{"compound": "NbMoN2", "space_group": "P-6m2", "method": "the RPA on the bulk modulus (on r2SCAN's orbitals)", "bulk modulus K calculated within the RPA [GPa]": 342}
{"compound": "cubic GeTe", "space_group": "Fm-3m", "method": "the RPA on the bulk modulus (on r2SCAN's orbitals)", "bulk modulus K calculated within the RPA [GPa]": 56, "lab value": "GeTe (R3m): bulk modulus 36.7 GPa (resonant ultrasound spectroscopy at room temperature)"}
{"compound": "Ag2GaAlTe4", "space_group": "I-4", "method": "the RPA on the bulk modulus (on r2SCAN's orbitals)", "bulk modulus K calculated within the RPA [GPa]": 49}
{"compound": "Ti4ON4", "space_group": "I4/m", "method": "the RPA on the bulk modulus (on r2SCAN's orbitals)", "bulk modulus K calculated within the RPA [GPa]": 247}
{"compound": "Y2Rh3AuHg2", "space_group": "P-4m2", "method": "the RPA on the bulk modulus (on r2SCAN's orbitals)", "bulk modulus K calculated within the RPA [GPa]": 125}
{"compound": "CdZn2BAs4", "space_group": "I-42m", "method": "the RPA on the bulk modulus (on r2SCAN's orbitals)", "bulk modulus K calculated within the RPA [GPa]": 69}
{"compound": "Ge3N4", "space_group": "I-42m", "method": "the RPA on the bulk modulus (on r2SCAN's orbitals)", "bulk modulus K calculated within the RPA [GPa]": 164, "lab value": "Ge3N4 (γ, Fd-3m): bulk modulus 296 GPa"}
{"compound": "Re3Tc5OsGe", "space_group": "Pm", "method": "the RPA on the bulk modulus (on r2SCAN's orbitals)", "bulk modulus K calculated within the RPA [GPa]": 333}
{"compound": "ZrNiP2", "space_group": "P4/nmm", "method": "the RPA on the bulk modulus (on r2SCAN's orbitals)", "bulk modulus K calculated within the RPA [GPa]": 164}
{"compound": "V3PtC2", "space_group": "P6_3/mmc", "method": "the RPA on the bulk modulus (on r2SCAN's orbitals)", "bulk modulus K calculated within the RPA [GPa]": 256}
{"compound": "Zr8O3N2", "space_group": "C2/m", "method": "the RPA on the bulk modulus (on r2SCAN's orbitals)", "bulk modulus K calculated within the RPA [GPa]": 189}
{"compound": "TaNb3N4", "space_group": "P-6m2", "method": "the RPA on the bulk modulus (on r2SCAN's orbitals)", "bulk modulus K calculated within the RPA [GPa]": 340}